Simulation summary

[revPBE] cubic GeO3Ti: CBM effective mass = 0.29 m0
[PW91] 2H-CSi: volume per atom = 10.6 Å³ per atom [experimental value: volume 10.34 Å³/atom (diffraction)]
[PBE] Al2N3Sc (P63mc, hexagonal): computed Eg^dir = 3.258 eV
[PBEsol] FeNi2 (I4/mmm, tetragonal): lowest ω_opt(Γ) (< 0 if imaginary) = 185.2 cm-1
[r²SCAN] HfN4Ti2Zr (Pmmm, orthorhombic), +1.6% biaxial strain in (010), no Poisson relaxation: lowest ω_opt(Γ) (< 0 if imaginary) = 66.40 cm-1
[r²SCAN] hexagonal B2Nb, +1% axial strain in the [1-100] direction: DOS within ~0.2 eV of EF = 0.324 states/eV per atom, avg. Fermi velocity vF = 8.491 10⁵ m/s, energy relative to the unstrained structure = 1.614 meV/atom, applied uniaxial stress (σ > 0 for tension) = 5.281 GPa
[PBE+D3(BJ)] AuClInSb (Pmn21, orthorhombic): volume per atom = 24.0 Å³ per atom
[Tersoff (force field)] ordered Ge0.1Si0.9 (Cm, monoclinic): compression modulus = 95 GPa
[PBE] Ba2O6ScTa (Pmm2, orthorhombic) (remark: without LO-TO splitting): top zone-centre optical mode = 723 cm-1
[HSE06@PBE] O4PbSn3, nanosheet, uniaxial Δa/a0 = +2.4%, with a the shortest lattice vector: computed energy gap = 3.30 eV
[PBE] wurtzite CdTe, -1% (0001) biaxial strain: lattice parameter a = 4.629 Å, cell parameter along the c axis = 7.722 Å, ρ = 5.563 g cm⁻³, average distance from each atom to its closest neighbor = 2.852 Å, minimum first-shell coordination distance d_min of Te = 2.852 Å, longest Te bond length in the first coordination shell = 2.866 Å [experimental value: unstrained CdTe (wurtzite, P63mc): a = 4.58, c = 7.5 Å, density 5.9 g/cm³ (300 K)]
[PBE] Ti2Te3S, sheet, on the lattice of Mo2Te3S: DOS within ~0.2 eV of EF = 0.839 states/eV per atom
[PET-OMat-S (machine-learned potential)] CdMnO2 (C2/m, monoclinic) (remark: doubtful): VRH shear modulus G = 48.21 GPa, Young's modulus (Voigt–Reuss–Hill average) = 128.8 GPa, Poisson's ratio (Voigt–Reuss–Hill average) = 0.336, speed of sound (longitudinal, polycrystalline) = 5.444 km s⁻¹, transverse acoustic velocity vT in polycrystalline form = 2.705 km s⁻¹, θD from elastic constants = 388.8 K
[PBE] PbI2, sheet: computed energy gap = 2.54 eV
[PBE] VCuO2 (P63/mmc), at 3 GPa: DOS within ~0.2 eV of EF = 0.640 states/eV per atom, near-EF spin polarization = 95.87 %, highest spin moment of any atom = 1.746 μB
[optB88-vdW] ReSSe (P-6m2, hexagonal): E_f = -0.26 eV per atom
[PBE+D3(BJ)] NbReS2Se2 (R3m, rhombohedral): ρ = 7.473 g cm⁻³, average distance from each atom to its closest neighbor = 2.467 Å, lattice parameter a = 3.314 Å, cell parameter along the c axis = 35.12 Å, average nearest-neighbor distance at the 6-coordinate Nb site = 2.518 Å
[PET-OMat-S (machine-learned potential)] BaS2Sn (R-3m, rhombohedral), in the PbSnS2 lattice (remark: without LO-TO splitting): top zone-centre optical mode = 233 cm-1
[PBEsol] N5Nb2Ti3 (R-3m, rhombohedral): compression modulus = 313 GPa
[PBE] CuGaPCl (R3m), +3% uniaxial strain along [0001]: mean strain normal to the load axis = -0.501 %
[r²SCAN] Cu3PSe4 (Pmn21, orthorhombic), +0.5% (100) biaxial strain: longest Se bond length in the first coordination shell = 2.435 Å, strain perpendicular to the (100) plane = -0.395 %
[r²SCAN+rVV10] C2PbSi (P3m1, trigonal): volume per atom = 14.0 Å³ per atom
[PET-MAD-S 1.6 (machine-learned potential)] ordered Ga0.25In0.75P (Cm, monoclinic): volume per atom = 24.3 Å³ per atom
[PET-OMat-S (machine-learned potential)] Mg8S4Te3Se (P3m1): VRH shear modulus G = 15.10 GPa, Young's modulus (Voigt–Reuss–Hill average) = 40.59 GPa, single-crystal elastic constant C11 = 66.09 GPa, single-crystal elastic constant C12 = 36.00 GPa, single-crystal elastic constant C13 = 30.41 GPa, single-crystal elastic constant C33 = 64.79 GPa
[PBE] As4GaIn4P (I4mm, tetragonal), -4.5% axial strain in the [100] direction: volume per atom = 22.2 Å³ per atom
[MEAM (force field)] AlN (P63/mmc): VRH shear modulus G = 145.8 GPa, Young's modulus (Voigt–Reuss–Hill average) = 363.9 GPa, ΔE relative to the WZ phase = 222.7 meV/atom [experimental value: AlN (P63mc): shear modulus 131 GPa; AlN (hexagonal, P63mc): Young's modulus 350 GPa (ceramic)]
[MACE-MPA-0 (machine-learned potential)] ordered Sn0.375Si0.125Ge0.5 (P-43m, cubic): E_f = 0.06 eV per atom
[SevenNet-l3i5 (machine-learned potential)] Ir2NiSi4Ti (Pm, monoclinic) (remark: doubtful: it relaxed to a cell whose proportions differ from the given one's by over 8%): VRH shear modulus G = 44.61 GPa, Young's modulus (Voigt–Reuss–Hill average) = 124.8 GPa, Poisson's ratio (Voigt–Reuss–Hill average) = 0.399, speed of sound (longitudinal, polycrystalline) = 5.463 km s⁻¹, transverse acoustic velocity vT in polycrystalline form = 2.240 km s⁻¹, θD from elastic constants = 312.6 K
[r²SCAN] ordered Al0.75In0.25 (Pm-3m, cubic), +1.5% (111) biaxial strain: volume per atom = 18.7 Å³ per atom
[r²SCAN+D3(BJ)] MgSn5O6 (P4mm), +0.75% biaxial strain in the (001) plane: volume per atom = 17.4 Å³ per atom
[PBE] PdPtGe2 (Pmn21): computed energy gap = 0.00 eV
[PBE] Hf2S6V, nanosheet: vacuum work function = 5.93 eV